CdCoF$_{5}$ (space group Immm), applied [010]–[001] shear of +2.4% / HSE06 hybrid DFT / largest atomic spin magnetic moment 3.338 μ_B / ΔE vs. the undeformed cell 0.199 meV atom⁻¹ / τ 0.195 GPa
ClI$_{3}$Mo (space group P6$_{3}$mc) / HSE06+D3 / largest atomic spin magnetic moment 1.631 μ_B
bismuth ferrite (space group P4mm), +3% [100] uniaxial strain / SCAN / largest atomic spin magnetic moment 3.948 μ_B [lab value: BiFeO3 (R3c): ordered moment 3.9 μB (for Fe, give or take 0.2, including the spin that spreads onto neighbouring oxygen, at 5 K, by inelastic neutron scattering, on a single crystal)]
monoclinic sodium nickel oxide / HSE03 / largest atomic spin magnetic moment 0.883 μ_B [lab value: ordered moment 1 μB (monoclinic Jahn-Teller distorted layered structure, powder, for Ni, neutron diffraction)]
Ag$_{3}$CrTe$_{4}$ (space group P$\bar{4}$3m) / HSE06 hybrid DFT / largest atomic spin magnetic moment 3.098 μ_B
CsK$_{2}$O$_{2}$Rh (space group I4/mmm) / DFT (PBEsol) / largest atomic spin magnetic moment 1.295 μ_B
Pb2Cu2Cr2TeS5 (space group Pm) / r2SCAN meta-GGA / largest atomic spin magnetic moment 3.014 μ_B
BiCrO3 (space group R3c) / LAK (remark: not the ground state) / largest atomic spin magnetic moment 2.839 μ_B [lab value: BiCrO3 (C2/c): ordered moment 2.55 μB (for Cr, by neutron diffraction)]
Cr$_{5}$MgO$_{8}$ (space group F$\bar{4}$3m) / DFT (PBEsol) (remark: doubtful) / largest atomic spin magnetic moment 2.907 μ_B
C$_{2}$CuK$_{2}$O$_{6}$ (space group Fdd2), at 6 GPa / r²SCAN+D3(BJ) / largest atomic spin magnetic moment 0.666 μ_B
2H delafossite cuprous chromite, collinear uudd ordering / LDA+U / largest atomic spin magnetic moment 2.503 μ_B / energy relative to the ferromagnetically initialized state -0.047 meV per Cr atom [lab value: CuCrO2 (R-3m): ordered moment 2.8 μB (for Cr, give or take 0.2, the largest moment of an elliptical helix, at 5 K, by neutron diffraction, on a single crystal)]
BrCl$_{5}$Cs$_{2}$Ru (space group I4mm), +0.75% [100] uniaxial strain / HSE06 hybrid DFT / largest atomic spin magnetic moment 1.656 μ_B
BaFeO$_{5}$Sr$_{2}$ (space group Immm), spin-polarized, FM / r2SCAN meta-GGA (remark: doubtful: the k-mesh, or the interpolation on it, may be too coarse) / largest atomic spin magnetic moment 2.555 μ_B
HoSe$_{2}$Tl (space group R$\bar{3}$m) / r2SCAN meta-GGA / largest atomic spin magnetic moment 3.836 μ_B
copper(II) hexafluorozirconate (space group P$\bar{1}$) / r2SCAN meta-GGA / largest atomic spin magnetic moment 0.814 μ_B
double perovskite CrO$_{6}$Sr$_{2}$Ta, spin-polarized, FM / HSE06 hybrid DFT / largest atomic spin magnetic moment 2.802 μ_B
lithium chromium oxide (space group C2/m), (001) plane strained biaxially by +1.5%, remaining dimensions unchanged / DFT (PBEsol) / largest atomic spin magnetic moment 2.645 μ_B / ΔE vs. the undeformed cell 3.796 meV atom⁻¹ / mean biaxial stress (tension positive) 5.277 GPa [lab value: unstrained LiCrO2 (R-3m): ordered moment 2.68 μB (for Cr, neutron diffraction)]
CuLi$_{14}$MnO$_{9}$ (space group P3) / HSE06 hybrid DFT / largest atomic spin magnetic moment 3.937 μ_B
CoO$_{6}$Pb$_{2}$Te (space group R$\bar{3}$), +2.4% [0001] uniaxial strain / HSE06 hybrid DFT / largest atomic spin magnetic moment 2.750 μ_B / ΔE vs. the undeformed cell 3.561 meV atom⁻¹ / uniaxial stress (tension positive) 3.709 GPa [lab value: CoO6Pb2Te (P21/c): ordered moment 2.43 μB (for Co, at 5 K, by neutron diffraction, on a powder)]
MnSe$_{4}$Ta$_{2}$ (space group C2/m), up-up-down magnetic order / HSE06 hybrid DFT / largest atomic spin magnetic moment 4.355 μ_B
F$_{6}$Mn$_{2}$Pb (space group P$\bar{3}$1m) / DFT (PBEsol) / largest atomic spin magnetic moment 4.540 μ_B
C$_{10}$H$_{8}$Cl$_{2}$CuI$_{2}$N$_{2}$ (space group P$\bar{1}$) / EV93 / largest atomic spin magnetic moment 0.541 μ_B
RbMgCrCl6 (space group P312) / M08-HX / largest atomic spin magnetic moment 3.075 μ_B
C8H5NiS5 (space group P21), at 3 GPa / r²SCAN+D3(BJ) / largest atomic spin magnetic moment 0.451 μ_B
Ge$_{2}$Ni$_{2}$Np (space group P4/mmm), +1.5% [001] uniaxial strain / DFT-LDA / largest atomic spin magnetic moment 3.401 μ_B
Cs$_{2}$F$_{5}$Fe (space group P4/mmm) / LDA+U / largest atomic spin magnetic moment 4.273 μ_B
BaMnO$_{6}$Os (space group P312), -1.5% (0001) biaxial strain / r2SCAN meta-GGA / largest atomic spin magnetic moment 2.826 μ_B / ΔE vs. the undeformed cell 5.161 meV atom⁻¹ / mean biaxial stress (tension positive) -3.731 GPa
Cl$_{6}$FeIn$_{2}$Pb (space group R$\bar{3}$), -2.4% axial strain along [11$\bar{2}$0] at fixed cross-section / HSE06 hybrid DFT / largest atomic spin magnetic moment 3.610 μ_B
BaVCl6 (space group R-3) / HSE06 hybrid DFT / largest atomic spin magnetic moment 1.030 μ_B
CoHfMoTi (space group P4mm) / DFT-LDA (remark: doubtful) / largest atomic spin magnetic moment 0.000 μ_B
wolframite-type nickel tungstate, at 6 GPa / HSE06 hybrid DFT / largest atomic spin magnetic moment 1.714 μ_B [lab value: NiWO4 (P2/c): ordered moment 2.25 μB (for Ni, by neutron diffraction, on a single crystal)]
NbO$_{6}$TaV (space group P4$_{2}$nm) / r2SCAN meta-GGA (remark: not the ground state) / largest atomic spin magnetic moment 2.336 μ_B